DFT results

ReSnS₂Se₂ (P-3m1) by LDA+SOC → magnetic moment 0.01 μB per atom
YScZr₆Cu₄ (I4mm) by r²SCAN-L → density of states within about 0.4 eV of the Fermi level 0.929 states/eV per atom
YbSb₂O₄I (P4/mmm) by r²SCAN → bulk modulus 60 GPa
Rb₂Ga₂As₂O (C2/m), on the lattice of Rb2In2As2O by PBEsol → calculated smallest direct gap 0.439 eV
Fe₂GaC (P-6m2), -2% biaxial strain in the (10-10) plane by HSE06 → magnetic moment 0.00 μB per atom
Al₂InAs₃ (Cmc2₁), -1.5% uniaxial strain along [001] by r²SCAN → volume 24.3 Å³ per atom
Ca₃Ag₂Ga (P4/mmm), +2% biaxial strain in the (100) plane by PBEsol → volume 24.6 Å³ per atom
Ag₂Sn₂SiGeSe₈ (C2) by CHGNet 0.3.0 (machine-learned potential) (remark: doubtful: it relaxed to a cell whose proportions differ from the given one's by over 8%) → volume 28.4 Å³ per atom
Ta₇W (Cmmm) by r²SCAN → lattice constant a 6.578 Å, lattice constant b 13.18 Å, lattice constant c 3.285 Å, density 16.92 g/cm³, mean distance to the nearest neighbour 2.827 Å, shortest distance from W to its first shell of neighbours 2.805 Å
CaCuOTe (P4/nmm) by PBEsol+D3(BJ) → volume 21.0 Å³ per atom
Sn₂CdHgSe₄ (P2/m) by r²SCAN → volume 25.6 Å³ per atom
Rb₂AuRhF₆ (Fm-3m) by HSE06 → volume 17.3 Å³ per atom
WMoPt2 (Cmmm) by rSCAN → density of states within about 0.2 eV of the Fermi level 0.764 states/eV per atom, mean Fermi velocity 4.061 10⁵ m/s
PtBi (platinum monobismuthide) (P6₃/mmc), on the lattice of PtSb by HISS+SOC → density of states within about 0.2 eV of the Fermi level 0.342 states/eV per atom
ScRh₄In₃ (R-3m), +4.5% shear strain between [1-100] and [0001] by HSEsol → energy relative to the unstrained cell 7.775 meV/atom, shear stress 3.519 GPa
CaBi₂TiO₆ (R3), at 16 GPa by r²SCAN → calculated band gap 3.00 eV
BiY₂FeO₆ (R3) by r²SCAN (remark: not the ground state) → volume 13.9 Å³ per atom
C₅H₈N₄O₄ (Cc) by r²SCAN+D3(BJ) → lattice constant a 15.99 Å, lattice constant b 4.939 Å, lattice constant c 10.20 Å, density 1.650 g/cm³, mean distance to the nearest neighbour 1.114 Å, β of the conventional cell 109.9 °; vs measured: a = 16.047, b = 5.028, c = 10.388 Å (single crystal, 100 K, single-crystal X-ray diffraction, on the paper's own axes)
NaBiTi2O6 (R3), +2.4% biaxial strain in the (0001) plane by HSEsol → calculated band gap 3.84 eV; vs measured: unstrained Na0.5Bi0.5TiO3 (alloy, R3c): optical gap = 3.03 eV (ceramic, direct-gap Tauc extrapolation, UV-visible Tauc plot)
Hf₄MgC₂As (P-6m2), +1.6% uniaxial strain along [0001] by vdW-DF-C09 → calculated band gap 0.00 eV
TeP₂O₆F₂ (P-3), +2% biaxial strain in the (0001) plane by HSE06+D3 → calculated smallest direct gap 4.971 eV, energy relative to the unstrained cell 1.393 meV/atom, mean in-plane stress, positive in tension 0.946 GPa
antiperovskite Sc₃InN (Pm-3m) by mBEEF → volume 17.9 Å³ per atom; vs measured: volume = 17.60 Å³/atom (diffraction)
MoNi₄Pd₂Zn (P-4m2) by MACE-MPA-0 (machine-learned potential) (remark: without LO-TO splitting) → highest zone-center phonon 229 cm⁻¹
WCo₂Pt (P4/mmm) by SevenNet-0 (machine-learned potential) (remark: without LO-TO splitting) → highest zone-center phonon 206 cm⁻¹
HfNbSi₂C₄ (P3m1) by LDA → calculated band gap 0.00 eV
ZrPd₂In (P4/mmm) by vdW-DF-cx → elastic Debye temperature 249.1 K; vs measured: ZrPd2In (Fm-3m): Debye temperature = 221 K (polycrystal, calorimetric, T^3 term of low-temperature heat capacity in 5 kOe)
BaSrAu₃Al₄As (Pmm2) by PBEsol → formation energy -0.63 eV per atom
Sc3InGaN5 (Imm2) by MACE-MPA-0 (machine-learned potential) → lowest optical phonon at the zone centre (negative if imaginary) -87.18 cm⁻¹
TaV3Cu2 (P-1) by LDA (remark: doubtful: it includes the strain energy of another functional's geometry) → energy relative to the Amm2 order 2.864 meV/atom
geikielite (MgTiO3) (R-3), -1.5% uniaxial strain along [0001] by HSE06 → mean transverse strain 0.281 %
Cu₂CdSiS₂Se₂ (C2), +2.25% shear strain between [100] and [010] by PBEsol+D3(BJ) → calculated smallest direct gap 0.540 eV
Pb₅Ge₄Si₇ (Pm), +5.4% shear strain between [010] and [001] by r²SCAN → density of states within about 0.4 eV of the Fermi level 0.205 states/eV per atom, energy relative to the unstrained cell 4.070 meV/atom, shear stress 0.912 GPa